First-principles data

According to r2SCAN meta-GGA, MgMoO4·H2O (P-1, triclinic) (remark: without LO-TO splitting) has a highest-frequency Γ mode without LO–TO splitting of 3652 cm-1.
At the r2SCAN+U level, Sr2FeTeO6 (P-1, triclinic) (remark: has imaginary modes; without LO-TO splitting) shows a highest-frequency Γ mode without LO–TO splitting of 717 cm-1. Experimentally, Sr2FeTeO6 (C2/m) has a highest zone-centre phonon of 745 cm⁻¹ (powder, Raman).